Computed values

| Compound | Space group | experimental value | Theory | Volume [Å³ per atom] |
|---|---|---|---|---|
| CaLaAuCu | P3m1, No. 156 | - | vdW-DF-C09 | 25.5 |
| In6SbAs5 | Cm | - | r²SCAN | 30.0 |
| CuScS₂ | I4̄2d, No. 122 | CuScS2 (P3m1): volume 18.40 Å³/atom (diffraction) | HSE | 21.3 |
| YInP₂O₈ | I4̄m2, No. 119 | - | LDA | 11.1 |